T′-phase La<sub>2</sub>CuO<sub>4</sub>, vanadium substitutional on copper, site fraction 1/5
functional: optB88-vdW
density of states within about 0.4 eV of the Fermi level: 0.100 states/eV per atom
spin polarisation near the Fermi level: -1.85 %
net spin moment of the cell: 0.988 μB
largest spin moment on one atom: 0.950 μB

Li<sub>2</sub>Ba<sub>2</sub>BiSb in Imma, orthorhombic
functional: TPSSh
computed band gap: 0.69 eV

Cd<sub>3</sub>Zn<sub>2</sub>S<sub>3</sub>Te<sub>2</sub>(100) surface in I-4m2, tetragonal, 4.2 Å thick film
functional: PBEsol
electron affinity: 3.62 eV

ScCu<sub>3</sub>Ag<sub>2</sub> in R3m, rhombohedral
functional: MS-PBEl
density of states within about 0.4 eV of the Fermi level: 0.536 states/eV per atom

Fe<sub>3</sub>Pt<sub>2</sub>Ni(110) surface in P4/mmm, tetragonal, 7.5 Å thick film
functional: LDA
remark: doubtful: it includes the strain energy of another functional's geometry
surface energy: 2.98 J/m2

L12 TaRh<sub>3</sub>
functional: vdW-DF-cx
density of states within about 0.4 eV of the Fermi level: 0.619 states/eV per atom

β-InSe, sodium substitutional on indium (Na<sub>In</sub>), site fraction 1/16
functional: DD-RSH-CAM
computed widest gap near the Fermi level: 0.928 eV
computed gap between filled and empty levels: 0.928 eV
experiment: undoped InSe (P63/mmc): band gap = 1.28 eV

Nb2AlSb3 in P-4m2, Bi substituting for Sb (8-fold site), 1 in 24
functional: r²SCAN+SOC
density of states within about 0.4 eV of the Fermi level: 0.254 states/eV per atom